Calculated properties

| crystal | space group | case | measured | functional | B$_{0}$ [GPa] |
|---|---|---|---|---|---|
| Nb$_{2}$MnFe | P4/mmm | - | - | MACE-MPA-0 (machine-learned potential) | 208 |
| Pb2ZrSnSe6 | Cm | - | - | MACE-MPA-0 (machine-learned potential) | 14 |
| zirconium diselenide | P2$_{1}$/c | - | - | rVV10 | 51 |
| BaAg$_{2}$TiSe$_{4}$ | I222 | - | - | PET-MAD-S 1.6 (machine-learned potential) | 36 |
| beryllium selenide | F$\bar{4}$3m | at the lattice parameters of BeS | unstrained BeSe (zinc blende (B3), F-43m): bulk modulus = 92.2 GPa (powder, 300 K) | PET-OMAD-S (machine-learned potential) | 150 |
| TaNiSi | F$\bar{4}$3m | - | - | DFT (LDA) | 220 |
| cubic BaSnO3 | Pm-3m | started as Pmmm | bulk modulus = 146 GPa (cubic, ceramic) | DFT (PBEsol) | 150 |
| BaPbZr2O6 | Pmm2 | - | - | SevenNet-l3i5 (machine-learned potential) | 125 |